compound	space group	functional	remark	result	lab value
Ta3Pb3Se4S2	P321, no. 150	PET-OMat-S (machine-learned potential)	-	shear modulus (Hill average) 19.18 GPa; Young's modulus (Hill average) 51.94 GPa; highest zone-centre vibration of the computed cell 360.5 cm⁻¹; energy of mixing from TaPbSe2 and TaPbS2 in the P-6m2 structure -0.106 meV/atom	-
Ba2ZrSnO6	Fm-3m, no. 225	rigid-ion Morse (force field)	-	shear modulus (Hill average) 96.30 GPa; Young's modulus (Hill average) 242.0 GPa; elastic constant C11 307.7 GPa; elastic constant C12 94.43 GPa; elastic constant C44 89.98 GPa; Poisson's ratio (Hill average) 0.256	-
Ge3Sn2SiN8	Pm, no. 6	PET-OMat-S (machine-learned potential)	-	shear modulus (Hill average) 65.38 GPa; Young's modulus (Hill average) 171.5 GPa; highest zone-centre vibration of the computed cell 901.0 cm⁻¹; energy of mixing from Ge3Si3N8 and Ge3Sn3N8 in the Pm structure 13.63 meV/atom; Poisson's ratio (Hill average) 0.312; Vickers hardness (empirical estimate) 9.872 GPa	-
ordered Si0.125Ge0.875	P-43m, no. 215	GFN1-xTB (tight binding)	-	shear modulus (Hill average) 34.45 GPa; Young's modulus (Hill average) 88.56 GPa; energy of mixing from Si and Ge in the Fd-3m structure -18.91 meV/atom; Poisson's ratio (Hill average) 0.285; Vickers hardness (empirical estimate) 5.201 GPa; longitudinal speed of sound in a polycrystal 4.976 km/s	-
CsK3Ag4O4	Imm2, no. 44	MACE-MPA-0 (machine-learned potential)	-	shear modulus (Hill average) 9.69 GPa; Young's modulus (Hill average) 25.72 GPa; highest zone-centre vibration of the computed cell 481.6 cm⁻¹; energy of mixing from CsAgO and KAgO in the I4/mmm structure 15.36 meV/atom	-
SnBiSbTe4	R3m, no. 160	DFT (LDA)	-	shear modulus (Hill average) 27.42 GPa; Young's modulus (Hill average) 67.72 GPa; elastic constant C11 85.75 GPa; elastic constant C12 20.72 GPa; elastic constant C13 29.82 GPa; elastic constant C33 55.72 GPa	-
BaSrCuWO6	I-4, no. 82	SevenNet-0 (machine-learned potential)	-	shear modulus (Hill average) 41.99 GPa; Young's modulus (Hill average) 112.0 GPa; highest zone-centre vibration of the computed cell 763.0 cm⁻¹; Poisson's ratio (Hill average) 0.334; longitudinal speed of sound in a polycrystal 4.923 km/s; transverse speed of sound in a polycrystal 2.458 km/s	-
TaWMo2	P2/m	PET-OMat-S (machine-learned potential)	-	shear modulus (Hill average) 98.12 GPa; Young's modulus (Hill average) 260.1 GPa; Poisson's ratio (Hill average) 0.326	-
MnFe2Co4Ni5	Pmmm, no. 47	PET-OMat-S (machine-learned potential)	-	shear modulus (Hill average) 84.92 GPa; Young's modulus (Hill average) 218.2 GPa; Poisson's ratio (Hill average) 0.285	-
MgGeO3 (magnesium metagermanate)	Cm, no. 8	MACE-MPA-0 (machine-learned potential)	-	shear modulus (Hill average) 51.62 GPa; Young's modulus (Hill average) 133.7 GPa; Poisson's ratio (Hill average) 0.295; longitudinal speed of sound in a polycrystal 6.438 km/s; transverse speed of sound in a polycrystal 3.474 km/s; elastic Debye temperature 515.2 K	MgGeO3 (ilmenite structure, R-3): longitudinal speed of sound 7.97 km/s (polycrystal), transverse speed of sound 4.21 km/s (polycrystal)
zinc blende boron monophosphide	F-43m, no. 216	DFT-PBEsol	-	shear modulus (Hill average) 163.6 GPa; Young's modulus (Hill average) 371.0 GPa; elastic constant C11 345.7 GPa; elastic constant C12 80.41 GPa; elastic constant C44 188.2 GPa; Poisson's ratio (Hill average) 0.134	shear modulus 136 GPa, Young's modulus 362 GPa (polycrystal, nanoindentation), C11 315 GPa (cubic, single crystal, 298 K), C12 100 GPa (zincblende, 298 K, Brillouin scattering), C44 160 GPa (zincblende, 298 K, Brillouin scattering), Poisson's ratio 0.19
W2MoGeSi5	Cm, no. 8	PET-OMat-S (machine-learned potential)	-	shear modulus (Hill average) 151.0 GPa; Young's modulus (Hill average) 362.8 GPa	-
WMoGeSi3	Amm2, no. 38	DFT-PBE	-	shear modulus (Hill average) 172.1 GPa; Young's modulus (Hill average) 401.2 GPa	-
Al4As3PO16	I-4, no. 82	MACE-MPA-0 (machine-learned potential)	-	shear modulus (Hill average) 19.30 GPa; Young's modulus (Hill average) 45.15 GPa; elastic constant C11 42.29 GPa; elastic constant C12 4.30 GPa; elastic constant C13 16.35 GPa; elastic constant C33 52.05 GPa	-
Sn3PbSe2S2	P4/mmm	vdW-DF2	-	shear modulus (Hill average) 25.84 GPa; Young's modulus (Hill average) 64.51 GPa; Poisson's ratio (Hill average) 0.248; longitudinal speed of sound in a polycrystal 3.821 km/s; transverse speed of sound in a polycrystal 2.211 km/s; elastic Debye temperature 233.0 K	-
Nowotny–Juza LiCdAs	-	DFT-PBE	doubtful	shear modulus (Hill average) 26.68 GPa; Young's modulus (Hill average) 67.43 GPa; elastic constant C11 78.19 GPa; elastic constant C12 32.19 GPa; elastic constant C44 29.46 GPa; Poisson's ratio (Hill average) 0.264	-